Computed values

| Compound | Symmetry | System | Theory | Volume [Å³/atom] | experiment |
|---|---|---|---|---|---|
| LiAgB₂ | P6̄m2, #187 | P = 6 GPa | PBE | 11.1 | - |
| Na₅MnO₅ | C2/c, #15 | spin polarization neglected | PBEsol | 12.8 | - |
| antiferrodistortive strontium titanium trioxide | - | - | PET-MAD-S 1.6 (machine-learned potential) | 11.9 | volume 11.84 Å³/atom (diffraction) |
| Ti₃BC₂ | I4/mmm, #139 | P = 16 GPa | PET-MAD-S 1.6 (machine-learned potential) | 10.0 | - |
| Mg₄TiSiO₈ | P3m1, #156 | - | PET-OMat-S (machine-learned potential) | 11.2 | - |
| cubic perovskite barium metatitanate | - | uniaxial [111] strain of -3.6% | PBEsol | 12.3 | unstrained BaTiO3 (Pm-3m): volume 12.86 Å³/atom (diffraction) |
| MgCd2ZnTe4 | Cm | - | PBE | 34.1 | - |
| SnGe₂S₃ | P3̄m1, #164 | - | SevenNet-l3i5 (machine-learned potential) | 21.8 | - |